Calculated properties

| formula | space group | system | theory | remark | result | experiment |
|---|---|---|---|---|---|---|
| Cd₂HgS₂Se | P3m1 | - | MACE-MPA-0 (machine-learned potential) | without LO-TO splitting | ω_max(Γ) 261 cm^-1 | - |
| HfTe₂ | P3̄m1 | - | PBE+D3(BJ) | - | c13 14.03 GPa; c33 55.65 GPa; c44 22.70 GPa | - |
| ordered Ga₀.₅Al₀.₅N | P3m1 | +0.75% uniaxial strain along [0001] | GGA-PBE | - | CBM effective mass 0.23 m_e | - |
| ordered Ba₀.₅Ca₀.₅HfO₃ | Pm | +0.75% uniaxial strain along [010] | GGA-PBEsol | - | longest center-to-vertex distance in the Ba coordination polyhedron 3.077 angstrom; average strain perpendicular to the loading direction -0.214 % | - |
| ordered In₀.₅Ga₀.₅S | - | 2D sheet, +0.5% uniaxial strain along a shortest lattice vector | CHGNet 0.3.0 (machine-learned potential) | - | energy difference ΔE with respect to the unstrained lattice 0.068 meV atom⁻¹; uniaxial membrane stress (negative in compression) 0.147 N/m | - |
| N₂SiZn | P3m1 | - | CHGNet 0.3.0 (machine-learned potential) | - | compression modulus 152 GPa | - |
| Na₂O | Pn3̄m | at 2 GPa | HSE06@PBE | - | calculated bandgap energy 2.1 eV | - |
| I₂KTl | P3̄m1 | - | GGA-PBE | - | directionally averaged hole effective mass (harmonic mean) 1.310 m_e; Hill-averaged shear modulus GH 5.33 GPa; Young's modulus (Voigt–Reuss–Hill average) 13.93 GPa; c11 16.51 GPa; c12 9.27 GPa | - |
| CdEuHgPd | F4̄3m | - | GGA-PBEsol | - | calculated density 11.01 g/cm^3; mean NN distance 3.036 angstrom; lattice parameter a 7.011 angstrom; average of the 8 shortest interatomic distances from the Hg site 3.036 angstrom | - |
| CuKS₄Y₂ | Cmcm | +0.5% biaxial strain in the (001) plane | PET-OMAD-S+D3(BJ) (machine-learned potential) | - | V/N 21 Å³/atom | unstrained CuKS4Y2 (Cmcm): volume 22.50 Å³/atom (diffraction) |
| O₈SnTi₃ | C2/m | - | GFN1-xTB (tight binding) | - | V/N 9 Å³/atom | - |
| AlO₃V | R3c | spins ferromagnetic | PBE+U | - | maximum spin magnetic moment on a single atom 1.916 Bohr magnetons | - |